DFT results

rVV10 gives Tl₂CuAgS₂ (P4̄m2) a maximum zone-centre phonon frequency ω_max of the modelled cell of 244.4 cm-1.
DFT-HSE06 gives NaCl-type molybdenum mononitride a calculated E_g of 0.00 eV. Experiment gives it a band gap of 0 eV (B1, a metal, no gap).
DFT-PBEsol gives Mg2CdZnSe4 (Cm) (-0.8% biaxial strain in the (001) plane) a strain energy per atom of 0.687 meV per atom and an avg. in-plane stress (+ = tension) of -0.539 GPa.
DFT-r2SCAN gives Sc₃InS₆ (R3) (remark: without LO-TO splitting) an ω_max(Γ) of 347 cm-1.
DFT-HSE06 gives CGe₅Si₂ (P3m1) a calculated E_g of 0.00 eV.
MACE-MPA-0 (machine-learned potential) gives Pd₅Pt (P4/mmm) a Hill shear modulus of 51.98 GPa, a Young's modulus (Voigt–Reuss–Hill average) of 140.7 GPa, a stiffness matrix element C11 of 258.5 GPa, a stiffness matrix element C12 of 86.87 GPa, a stiffness matrix element C13 of 140.9 GPa and a stiffness matrix element C33 of 191.7 GPa.
DFT-PBEsol gives TiMoN₂ (Pnnm) a formation energy from the elements of -1.17 eV atom⁻¹.
PET-OMat-S (machine-learned potential) predicts that Si₂C₃ (I4̄m2) (P = 2.5 GPa) has an average κ_L at room temperature of 71.82 W/m-K, a 300 K lattice thermal conductivity (LTC) transverse to the c axis of 78.60 W/m-K and a mean κ_lat of the monoisotopic crystal at room temperature of 76.04 W/m-K.
WC predicts that Pd₂Cu₂Zn (I4/mmm) (at the lattice parameters of Pd₂Au₂Zn) has a density of states within about 0.2 eV of the Fermi energy of 0.329 states/eV per atom.
DFT-r2SCAN predicts that copper cadmium germanium sulfide (Cu₂CdGeS₄) (I4̄2m) (remark: without LO-TO splitting) has an ω_max(Γ) of 374 cm-1. Measurements on Cu2CdGeS4 (Pmn21) find a highest zone-centre phonon of 388 cm⁻¹ (powder, 295 K, micro-Raman).
rVV10 predicts that IO2F (Cc) has a lattice parameter a of 8.479 Å, a cell length b of 5.495 Å, a cell parameter along the c axis of 5.810 Å, a density ρ of 4.644 g/cm^3, an average nearest-neighbor distance of 1.886 Å and a β (conventional cell) of 110.0 degrees.
AM05 gives MnCr₂Se₄ (P1̄) a largest local magnetic moment (spin contribution) of 3.794 μB.
rVV10 predicts that HfPt₂S₃Se₃ (Cm) (remark: without LO-TO splitting) has an ω_max(Γ) of 318 cm-1.
DFT-r2SCAN predicts that corundum vanadium(III) oxide (R3̄c) ((101̄0) biaxial strain, ε = -3%) (remark: doubtful; without LO-TO splitting) has an ω_max(Γ) of 600 cm-1.
DFT-HSE06 gives Nb₂CuCS₂ (P3m1) a formation energy from the elements of -0.88 eV atom⁻¹.
DFT (LDA) predicts that ordered Ba₂SiSe₀.₅S₃.₅ (P1) (remark: doubtful: it includes the strain energy of another functional's geometry) has a formation energy from the elements of -1.71 eV atom⁻¹.